When the manganese aluminum silicide MnAl2Si (P63/mmc, #194) is calculated with HSE, the density of states within about 0.2 eV of the Fermi energy is 0.299 states/eV per atom, the modulus of rigidity (Hill average) is 95.75 GPa, the isotropic Young's modulus in the Voigt–Reuss–Hill (VRH) scheme is 239.3 GPa, the C11 is 324.6 GPa, the C12 is 148.1 GPa and the C13 is 60.71 GPa.

When the magnesium cadmium mercury sulfide Mg3Cd2HgS6 (P3m1, #156) is calculated with LDA, the volume is 24 Å^3/atom.

We ran PET-OMAD-S (machine-learned potential) on TaMoIr2 (Cmmm) and found that its volume is 15 Å^3/atom.

When ordered Hg0.25Zn0.75S (Cm, #8) (P = 0.5 GPa) is calculated with MACE-MPA-0 (machine-learned potential) (remark: without LO-TO splitting), the top zone-centre optical mode is 308 cm⁻¹.

When ordered Mg0.5Cd0.5S (R3m, #160) (-0.75% biaxial strain parallel to (0001)) is calculated with PBEsol+D3(BJ), the volume is 23 Å^3/atom.

We ran HISS on MgHg5Se2Te4 (Cm, #8) (P = 2 GPa) and found that its volume is 31 Å^3/atom.

We ran GGA-PBEsol on Ge2HfO4 (P42/mbc, #135) (remark: without LO-TO splitting) and found that its top zone-centre optical mode is 674 cm⁻¹.

When Ti2MnB2 (Cmmm) is calculated with HSE, the volume is 10 Å^3/atom.

When Cs2TiI2Br4 (I4/mmm, #139) is calculated with r²SCAN, the orientationally averaged electronic relative permittivity εr,∞ is 3.917 and the directionally averaged long-wavelength refractive index is 1.979.

We ran BEEF-vdW on YLuPdZnO6 (R3, #146) and found that its heat of formation is -2.2 eV atom⁻¹.

When HgSnZn2Te4 (C2/m) is calculated with r²SCAN, the lowest ω_opt(Γ) (< 0 if imaginary) is 14.05 cm⁻¹.

When intermetallic CrCu5 (P4/mmm, #123) (with the lattice vectors of CrNi5) is calculated with MACE-MPA-0 (machine-learned potential) (remark: without LO-TO splitting), the top zone-centre optical mode is 284 cm⁻¹.

We ran LDA on the scandium aluminum nitride Sc3AlN (Cmmm, #65) and found that its density of states within about 0.2 eV of the Fermi energy is 0.540 states/eV per atom.

When the strontium magnesium sulfide Sr5MgS6 (C2/m, #12) is calculated with DD-r2SCANH, the computed band gap is 4.3 eV.

When intermetallic MgSnCu3Ag (R3m, #160) is calculated with r2SCAN+SOC, the volume is 16 Å^3/atom.

When BaMgF4 (Cmc21) is calculated with AM05, the computed lowest direct bandgap is 7.228 eV. Experiment gives it an optical gap of 9.5 eV (absorption onset from transmission and excitation spectra).